{"formula": "Ga3B4P7", "sg": "I-4m2", "case": "-2% biaxial strain in the (100) plane", "xc": "PBEsol", "lowest optical phonon at the zone centre (negative if imaginary) [cm⁻¹]": 79.99}
{"formula": "Lu2InGe", "sg": "Amm2", "xc": "HSE03+SOC", "calculated band gap [eV]": 0.00}
{"formula": "Rb2AuBi", "sg": "Cmcm", "case": "on the lattice of Rb2AgBi", "xc": "HSE06", "calculated band gap [eV]": 1.23}
{"formula": "CaGaAlS4", "sg": "P4/nbm, tetragonal", "xc": "PET-MAD-S 1.6 (machine-learned potential)", "volume [Å³/atom]": 22.2}
{"formula": "Sr2AgAuNi2Si4", "sg": "C222, orthorhombic", "xc": "HSEsol", "density of states within about 0.2 eV of the Fermi level [states/eV per atom]": 0.376}
{"formula": "zinc blende ZnS", "sg": "F-43m, cubic", "case": "+2% uniaxial strain along [110]", "xc": "PBEsol", "calculated band gap [eV]": 2.00, "experiment": "unstrained ZnS (zincblende, F-43m): band gap = 3.85 eV (19 K, measured value quoted from literature)"}
{"formula": "HP-clinoenstatite magnesium metasilicate", "case": "-2.25% biaxial strain in the (001) plane", "xc": "MS1", "energy relative to the unstrained cell [meV/atom]": 8.046, "mean in-plane stress, positive in tension [GPa]": -5.633}
{"formula": "HfTi2Te6", "sg": "P-31m, trigonal", "case": "-3% biaxial strain in the (0001) plane, other dimensions held", "xc": "MS-B86bl", "density of states within about 0.2 eV of the Fermi level [states/eV per atom]": 0.431}
{"formula": "Al4PAs2Sb", "sg": "R3m, rhombohedral", "case": "at 3 GPa", "xc": "GFN1-xTB (tight binding)", "volume [Å³/atom]": 21.5}
{"formula": "PbGe2Si3N8", "sg": "R-3m, rhombohedral", "xc": "LDA", "lowest optical phonon at the zone centre (negative if imaginary) [cm⁻¹]": 135.0}
{"formula": "Ca6S5Se", "sg": "C2/m, monoclinic", "case": "at 6 GPa", "xc": "PBEsol", "remark": "without LO-TO splitting", "highest zone-center phonon [cm-1]": 300}
{"formula": "Pt2NiAl3", "sg": "R3m, rhombohedral", "case": "+0.5% biaxial strain in the (11-20) plane", "xc": "mBEEF", "density of states within about 0.2 eV of the Fermi level [states/eV per atom]": 0.456}
{"formula": "Li2AuI", "sg": "Fm-3m, cubic", "xc": "SevenNet-l3i5 (machine-learned potential)", "remark": "without LO-TO splitting", "highest zone-center phonon [cm-1]": 140}
{"formula": "Mg2CdZnTe4", "sg": "R3m, rhombohedral", "xc": "r²SCAN", "density [g/cm³]": 5.855, "mean distance to the nearest neighbour [Å]": 2.948, "lattice constant a [Å]": 4.188, "lattice constant c [Å]": 41.27, "mean distance from the Te site to its 6 nearest neighbours [Å]": 2.968}
{"formula": "AuCoTe2", "sg": "P63/mmc, hexagonal", "xc": "PET-MAD-S 1.6 (machine-learned potential)", "shear modulus (Hill average) [GPa]": 21.47, "Young's modulus (Hill average) [GPa]": 58.70, "elastic constant C11 [GPa]": 91.23, "elastic constant C12 [GPa]": 38.19, "elastic constant C13 [GPa]": 55.86, "elastic constant C33 [GPa]": 262.6}
{"formula": "ordered Mg0.8Zn0.2O", "sg": "I4/mmm, tetragonal", "case": "-1.2% biaxial strain in the (001) plane", "xc": "r²SCAN", "energy relative to the unstrained cell [meV/atom]": 3.135, "mean in-plane stress, positive in tension [GPa]": -4.360}